Computed values

## Sr2SnO (Cmcm)
HSEsol results
net magnetic moment: 0.00 μB per atom

## HfNb2C2 (R-3m)
r2SCAN results
shear modulus: 141 GPa
Young's modulus: 353 GPa

## rhombohedral Sn₂Ba₃Te₆ (R-3c)
HSE06 results
formation energy: -1.21 eV per atom

## hexagonal Re₂B₃ (P6₃/mmc)
PBEsol results
bulk modulus: 361 GPa

## monoclinic Zn₄Mg₄P₁₂ON₂₄ (Cm)
r2SCAN+rVV10 results
density: 3.44 g/cm³
energy above competing phases: 83 meV/atom
cohesive energy: 4.67 eV/atom

## Y3S4 (I4/mmm)
r2SCAN results
shear modulus: 48 GPa
Young's modulus: 121 GPa

## hexagonal Sc₆K₂Te₉ (P6₃/mcm)
r2SCAN+rVV10 results
volume: 31.4 Å³ per atom

## orthorhombic Al₂BiAcO₆ (Imm2)
HSE06 results
theoretical band gap: 4.74 eV

## AgCl (P63/mmc), (001) surface
r2SCAN+rVV10 results
remark: about 0.9 eV more on a face of like energy
semilocal ionisation energy: 6.15 eV
semilocal electron affinity: 4.47 eV
measured: AgCl (Fm-3m): ionisation energy 6 eV (photoemission threshold), electron affinity 3 eV

## tetragonal Ti₂Ba₁₇Cs₂O₂₀ (P4mm)
r2SCAN+rVV10 results
volume: 25.0 Å³ per atom

## TaMo2C3 (P63/mmc)
PBEsol results
density: 10.88 g/cm³
energy above competing phases: 40 meV/atom
states at Fermi level: 0.30 per eV per atom

## tetragonal Ga₃CsF₈ (P4/nmm)
r2SCAN+rVV10 results
formation energy: -2.81 eV per atom

## monoclinic InBiK₂S₄ (121) (P2/c)
r2SCAN+rVV10 results
surface energy: 0.35 J/m²

## triclinic SnAl₂₃B₈N₃₂ (P1)
r2SCAN results
electronic permittivity by r2SCAN: 4.66

## trigonal AlCu₈ (P-31m)
r2SCAN results
net magnetic moment: 0.00 μB per atom

## monoclinic ZnGe₂I₆ (Pm)
HSE06 results
theoretical band gap: 2.71 eV

## Zn5Te4Se (I-4)
r2SCAN results
formation energy: -0.62 eV per atom

## FeSi (Pm-3m)
r2SCAN results
net magnetic moment: 0.00 μB per atom
measured: FeSi (phase not stated): saturation moment per atom 0.1 μB (5 K, disordered alloy, per Fe atom, magnetisation measurements)

## cubic FeNi₂O₄ (310) (Fd-3m)
r2SCAN results
adsorption energy of whole H2 in r2SCAN: -0.33 eV

## monoclinic Ga₁₆Ni₇SeS₃₂ (C2/m)
r2SCAN+rVV10 results
shear modulus: 26 GPa
Young's modulus: 64 GPa

## Hf5NiSb3 (P63/mcm)
r2SCAN results
formation energy: -0.58 eV per atom

## triclinic Th₃Ba₂O₈ (10-2) (P-1)
r2SCAN results
ionization potential: 4.55 eV

## BeS (R3m)
r2SCAN results
bulk modulus: 87 GPa
measured: BeS (F-43m): bulk modulus 105 GPa

## hexagonal Pt₅Pr (P6/mmm)
r2SCAN results
bulk modulus: 199 GPa